Computed values

K3NbO2S2 (Fmm2) by DFT-PBEsol → atomic volume 26 Å3/atom
CaLaIrCu (Amm2, no. 38) by DFT (r2SCAN) → atomic volume 24 Å3/atom
Mg2GaBiN4 (Pmc2_1, no. 26) by DFT-PBEsol → atomic volume 14 Å3/atom
BiSbSSe2 (Pm, no. 6) by DFT (LDA) → atomic volume 25 Å3/atom
In3Au6Bi2Sb (Cm, no. 8) by DFT (r2SCAN) → atomic volume 24 Å3/atom
ScNb2B6 (P6/mmm, no. 191) by DFT (r2SCAN) → atomic volume 9 Å3/atom
WRu3Ge4 (R3, no. 146) by DFT-PBEsol → atomic volume 14 Å3/atom
HoH3O3 (P6_3/m, no. 176) by DFT-PBEsol → atomic volume 8 Å3/atom [experiment: volume = 8.63 Å³/atom (diffraction)]
Ca2Zr3O8 (C2/m, no. 12) by DFT (r2SCAN) → atomic volume 14 Å3/atom
Mg2NiCu (Fm-3m, no. 225) by optPBE-vdW → atomic volume 15 Å3/atom
SrCaMg5Ag (Pm, no. 6) by DFT (r2SCAN) → atomic volume 27 Å3/atom
ordered Zr0.25Ti0.75Te2 (R-3m, no. 166) by r2SCAN+D3(BJ) → atomic volume 29 Å3/atom
V3Fe2 (P4/mmm, no. 123) by SevenNet-0 (machine-learned potential) → atomic volume 12 Å3/atom
MgPtSn (P-62m, no. 189) by DFT (r2SCAN) → atomic volume 19 Å3/atom
antifluorite Li2S (Fm-3m) by DFT (r2SCAN) → atomic volume 15 Å3/atom [experiment: volume = 15.62 Å³/atom (diffraction)]
Ta3Nb2Te4 (Cm) by DFT-PBEsol → atomic volume 21 Å3/atom
PrRh3B2 (P6/mmm, no. 191) by BEEF-vdW → atomic volume 14 Å3/atom [experiment: volume = 13.37 Å³/atom (diffraction)]
Ti2GeO6 (P4_2/mnm, no. 136) by DFT-PBEsol → atomic volume 10 Å3/atom
WRh3Al2 (P4/mmm, no. 123) by DFT (LDA) → atomic volume 13 Å3/atom
Ta7W (P-4m2) by DFT (r2SCAN) → atomic volume 18 Å3/atom
dinickel silicide (Ni2Si) (P-62m, no. 189) by HSEsol (remark: doubtful: it relaxed to a cell whose proportions differ from the given one's by over 8%) → atomic volume 11 Å3/atom [experiment: Ni2Si (P63/mmc): volume = 10.22 Å³/atom (diffraction)]
VWC2 (Imm2, no. 44) by DFT (r2SCAN) → atomic volume 10 Å3/atom
Rb2NaIrBr6 (P-3m1, no. 164) by hybrid DFT (HSE06) → atomic volume 35 Å3/atom
Ba2TiMnSe6 (P-3m1, no. 164) by LAK → atomic volume 27 Å3/atom